Computed values

When Nb7Mn6B6C2 in P6/m is calculated with GGA-PBE, the largest spin moment on one atom is 0.000 μB. We ran MACE-MPA-0+D3(BJ) (machine-learned potential) on AlLaNb2O8 in C2, no. 5 and found that its formation energy is -2.97 eV/atom. When a sheet of YCl3 is calculated with SevenNet-0+D3(BJ) (machine-learned potential), the lowest optical phonon at the zone centre (negative if imaginary) is 49.02 cm⁻¹. When rutile SnO2 in P42/mnm (+1.5% uniaxial strain along [100]) is calculated with HSE, the computed smallest direct gap is 2.810 eV. In experiments on unstrained SnO2 (P42/mnm), the band gap is 3.3 eV (powder, diffuse-reflectance absorption edge). We ran r²SCAN on an ultrathin sheet of MoSe2 (both in-plane lattice constants changed by +3%) and found that its energy relative to the unstrained cell is 24.19 meV/atom and its mean in-plane stress, positive in tension is 3.764 N/m. We ran GGA-PBEsol on O6Pb2SnTi in Pmm2, no. 25 and found that its hole mass (harmonic mean over directions) is 0.556 m_e. We ran GGA-PBEsol on an ultrathin sheet of As2S3 and found that its electron affinity is 4.69 eV. When GeHfO8Si2 in I-4m2, no. 119 is calculated with GGA-PBE, the volume is 10.4 Å³/atom. We ran GGA-PBEsol on an ultrathin sheet of BiCl4Li and found that its ionization potential is 7.40 eV. We ran CHGNet 0.3.0 (machine-learned potential) on an ultrathin sheet of S2Ta (both in-plane lattice constants changed by +1.6%) and found that its lowest optical phonon at the zone centre (negative if imaginary) is 147.4 cm⁻¹. When Se4SnV in P-3m1, no. 164 (shear strain of +3.6% between the [1-100] and [0001] directions) is calculated with PBE+D3(BJ), the magnetic moment is 0.18 μB/atom. When FeSi in P63/mmc (started as wurtzite) is calculated with GGA-PBE, the magnetic moment is 0.72 μB/atom. In experiments on FeSi (phase not stated), the saturation moment per atom is 0.1 μB (5 K, disordered alloy, per Fe atom, magnetisation measurements). We ran GGA-PBE on Pb3Zr2SnO9 in Amm2 and found that its volume is 14.8 Å³/atom. When Al2PBi in R-3m is calculated with GGA-PBEsol, the lattice constant a is 3.691 Å, the lattice constant c is 20.83 Å, the density is 5.960 g/cm³, the mean distance to the nearest neighbour is 2.644 Å, the shortest distance from Bi to its first shell of neighbours is 3.005 Å and the longest distance from Bi to its first shell of neighbours is 3.005 Å. We ran GGA-PBEsol on HgIPZn in Pmm2, no. 25 (biaxially strained by -2% in the (001) plane) and found that its electron effective mass is 0.14 m_e. We ran GFN1-xTB (tight binding) on C3Si7 in R3m, no. 160 (remark: doubtful: it relaxed to a cell whose proportions differ from the given one's by over 8%) and found that its computed band gap is 0.00 eV. We ran rigid-ion Morse (force field) on tetragonal O3SrZr in I4/mcm, no. 140 (uniaxially strained by -1% along [110]) and found that its volume is 14.0 Å³/atom. Measurements on unstrained O3SrZr (Pnma) find a volume of 13.79 Å³/atom (diffraction). We ran r²SCAN+rVV10 on ordered Ta0.5Nb0.5P in Cm, no. 8 and found that its volume is 15.9 Å³/atom. When Co3Cu3Pt2 in P-4m2, no. 115 (ε = +2.25% along [001], all other strain components zero) is calculated with MACE-MPA-0 (machine-learned potential), the energy relative to the unstrained cell is 4.553 meV/atom and the uniaxial stress, positive in tension is 5.040 GPa. We ran GGA-PBE on Co5Cu in P-3m1, no. 164 (biaxially strained by -0.8% in the (0001) plane) and found that its strain normal to the (0001) plane is 0.461 %. We ran LDA on HfSnO4 in Cmmm (+3% biaxial strain in the (001) plane, other dimensions held) and found that its lowest optical phonon at the zone centre (negative if imaginary) is 117.6 cm⁻¹ and its mean electronic relative permittivity is 4.688. When pyrochlore Ge2In2O7 is calculated with GGA-PBE, the computed smallest direct gap is 1.464 eV. When Ge2In2O7 (C2/m) is measured, the band gap is 4.43 eV. We ran SevenNet-l3i5 (machine-learned potential) on SrCaCu2O4 in P4/mmm (remark: without LO-TO splitting) and found that its highest zone-center phonon is 527 cm-1. We ran MACE-MPA-0+D3(BJ) (machine-learned potential) on ZnSnO2 in P4mm (remark: without LO-TO splitting) and found that its highest zone-center phonon is 532 cm-1. We ran SevenNet-l3i5 (machine-learned potential) on Co2MoSi2V in P-4m2, no. 115 (at 1.5 GPa) and found that its volume is 13.7 Å³/atom. We ran r²SCAN on tetragonal BaO3Ti (ε = +1% along [100], all other strain components zero) and found that its energy relative to the unstrained cell is 0.982 meV/atom and its uniaxial stress, positive in tension is 2.857 GPa. When Ag2Co3Cu in P3m1, no. 156 (under biaxial strain of +1.6% in the (0001) plane, other dimensions fixed) is calculated with MACE-MPA-0 (machine-learned potential), the energy relative to the unstrained cell is 7.056 meV/atom and the mean in-plane stress, positive in tension is 4.899 GPa. When MnFeO2 in I41/amd is calculated with GGA-PBE, the lattice constant a is 4.331 Å, the lattice constant c is 8.937 Å, the density is 5.658 g/cm³ and the mean distance to the nearest neighbour is 2.166 Å. When an ultrathin sheet of CGePbTe (both in-plane lattice constants changed by -1%) is calculated with GGA-PBEsol (remark: doubtful), the work function is 3.21 eV. We ran PBE0 on As2In6P3Sb in P3m1, no. 156 (biaxially strained by -1.5% in the (0001) plane) and found that its computed smallest direct gap is 0.457 eV. When an ultrathin sheet of PtSnTe4 (both in-plane lattice constants changed by +3.6%) is calculated with HSE03, the computed smallest direct gap is 0.776 eV. When AlInSb6Tl4 in Cm, no. 8 is calculated with GGA-PBEsol, the density of states within about 0.4 eV of the Fermi level is 0.132 states/eV per atom.